DFT results

r²SCAN+rVV10 run on Bi2Eu (space group #63) finished: volume per atom = 31.2 Å³ per atom
DFT (r2SCAN) run on Ga2Nb3TiC2 (space group #156) finished: free-carrier plasma frequency = 3.49 eV, rms band velocity at the Fermi level = 4.29 ×10⁵ m/s, ρ·λ = 19.1 ×10⁻¹⁶ Ω m², minimum plasma frequency = 2.25 eV, max. plasma freq. = 3.96 eV, resistivity–mean free path product along the best axis = 15.4 ×10⁻¹⁶ Ω m²
DFT (r2SCAN) run on AgCa2 (space group #189) finished: volume per atom = 30.6 Å³ per atom
r²SCAN+rVV10 run on C11H11AgN2O3S (space group P-1) finished: volume per atom = 9.7 Å³ per atom
r²SCAN+U run on CrLi3Cl6 (space group #148) finished: density-of-states mass of conduction electrons = 8.7 m0, NC (300 K) = 6.4e+20 per cm³, separation between the lowest conduction band and the next one of the same spin = 0.00 eV, opposite-spin CB edge relative to the overall CB minimum = 1.31 eV, effective mass of a hole (m*h) = 7.7 m0, hole density-of-states effective mass = 11 m0
DFT (r2SCAN) run on GaZn2PtY (space group #44) finished: formation energy = -0.69 eV per atom
r²SCAN+U run on CrCaF4 (space group #140) finished: ∂Eg/∂p = -2.9 meV/GPa, calculated volumetric deformation potential of the energy gap = 0.24 eV, calculated derivative of the smallest direct gap with respect to ln V = 0.24 eV, d(log moment)/d(log volume) = 0.03, bulk modulus = 83.8 GPa
DFT (r2SCAN) run on Pt2AsTe (space group #187) finished: free-carrier plasma frequency = 6.34 eV, rms band velocity at the Fermi level = 7.05 ×10⁵ m/s, ρ·λ = 9.45 ×10⁻¹⁶ Ω m², minimum plasma frequency = 6.03 eV, max. plasma freq. = 6.92 eV, resistivity–mean free path product along the best axis = 8.00 ×10⁻¹⁶ Ω m²
DFT (r2SCAN) run on FeNi3Zn2 (space group P4/mmm) finished: DOS(EF) = 0.54 per eV per atom
hybrid DFT (HSE06) run on HgLiI (space group #63) finished: calculated Eg = 1.75 eV
DFT (r2SCAN) run on V12MoGe3 (space group Pmmm) finished: volume per atom = 13.4 Å³ per atom
r²SCAN+U+rVV10 run on RbMnTiCl6 (space group C2/c) finished: average volume of rubidium atoms by Bader partitioning = 28.6 Å^3, average volume of manganese atoms by Bader partitioning = 11.2 Å^3, average volume of titanium atoms by Bader partitioning = 9.5 Å^3, average volume of chlorine atoms by Bader partitioning = 31.9 Å^3
r²SCAN+rVV10 run on SbF3 (space group #148) finished: density-of-states mass of conduction electrons = 4.9 m0, NC (300 K) = 2.7e+20 per cm³, splitting between the lowest and second-lowest conduction bands = 0.48 eV, effective mass of a hole (m*h) = 2.0 m0, hole density-of-states effective mass = 2.0 m0, 300 K effective density of valence-band states NV = 7.3e+19 per cm³
r²SCAN+U run on MgMn2P2O8 (space group #15) finished: effective mass of electrons = 0.52 m0
DFT (r2SCAN) run on Rh3MnLa2Sb4 (space group #115) finished: magnetisation μ0M = 0.21 T, spin polarization ratio at the Fermi level = -13 %
DFT (r2SCAN) run on NbNiP (space group Pnma) finished: shear modulus G = 105 GPa, tensile modulus = 274 GPa, negative ratio of transverse to axial strain = 0.30, calculated density = 7.86 g/cm^3, bulk modulus = 234 GPa, AU = 0.15
r²SCAN+rVV10 shifted to the HSE06 gap run on Fr2MnPo2 (space group Ibam) finished: calculated E_onset − Eg = 0.24 eV, direct absorption onset at α = 10 μm⁻¹ = 2.92 eV, α_dir(589 nm) = 0.00 per μm, theoretical maximum power conversion efficiency of a 0.5 μm thick solar cell from direct absorption = 15.6 %
r²SCAN+rVV10 run on LaCa3Te4 (space group #65) finished: zz component of the La electric-field-gradient tensor in its principal axis system = -0.54 ×10²¹ V/m², EFG asymmetry parameter η at the La site = 0.81, magnitude of the La quadrupole coupling constant = 2.70 MHz, position of the highest-frequency peak in the lanthanum NQR spectrum = 0.538 MHz
DFT (r2SCAN) run on Mo2Rh6Pt (space group Fmmm) finished: unscreened intraband plasma energy = 4.84 eV, lowest principal unscreened plasma frequency = 3.91 eV, energy of the lowest plasmon mode = 9.62 eV, Q_LSP (−ε′/ε″) at 633 nm = 0.39, solar energy absorption of an opaque layer = 25 %, visible light transmission (VLT) through a 10 nm film = 8 %
DFT (r2SCAN) run on CrMg5Se6 (space group #12) finished: calculated density = 4.41 g/cm^3
DFT (r2SCAN) run on PdSbO4 (space group #30) finished: volume per atom = 11.4 Å³ per atom
DFT (r2SCAN) run on CrAl (space group P4/nmm) finished: ε2^inter(3 eV) = 24, ε2^inter(5 eV) = 10
DFT (r2SCAN) run on PtLi (space group #187) finished: volume per atom = 13.6 Å³ per atom; vs experimental value: volume 13.62 Å³/atom (diffraction)
r²SCAN+rVV10 run on Tm3SmNa4Te8 (space group #166) finished: electron mass m* in the basal (ab) plane = 0.42 m0, electron effective mass along c = 0.70 m0
hybrid DFT (HSE06) run on RaCN2 (space group R-3m) finished: calculated Eg = 3.59 eV
r²SCAN+rVV10 run on BeCsI3 (space group #12) finished: valence-band separation Ev1 − Ev2 = 0.08 eV
r²SCAN+rVV10 run on ScSI (space group #59) finished: magnitude of the S quadrupole coupling constant = 1.17 MHz, position of the highest-frequency peak in the sulfur NQR spectrum = 0.675 MHz, zz component of the I electric-field-gradient tensor in its principal axis system = -15.1 ×10²¹ V/m², EFG asymmetry parameter η at the I site = 0.10, magnitude of the I quadrupole coupling constant = 251 MHz, position of the highest-frequency peak in the iodine NQR spectrum = 75.1 MHz
r²SCAN+rVV10 run on BeCsCl3 (space group #12) finished: volume per atom = 27.4 Å³ per atom
r²SCAN+rVV10 run on FeTaTe4 (space group Pmn21) finished: DOS(EF) = 0.29 per eV per atom
DFT (r2SCAN) run on W14TaHf (space group #65) finished: ε2^inter(0.5 eV) = 43, ε2^inter(0.75 eV) = 32, ε2^inter(1 eV) = 35, ε2^inter(1.25 eV) = 34, ε2^inter(1.5 eV) = 33, ε2^inter(2 eV) = 24
DFT (r2SCAN) run on Mg3Ru2IrSn3 (space group P-62m) finished: DOS(EF) (with SOC) = 0.44 per eV per atom
r²SCAN+rVV10 run on Ta2PtSe7 (space group C2/m) finished: free-carrier plasma frequency = 0.95 eV, rms band velocity at the Fermi level = 2.77 ×10⁵ m/s, ρ·λ = 157 ×10⁻¹⁶ Ω m², minimum plasma frequency = 0.42 eV, max. plasma freq. = 1.34 eV, resistivity–mean free path product along the best axis = 85.5 ×10⁻¹⁶ Ω m²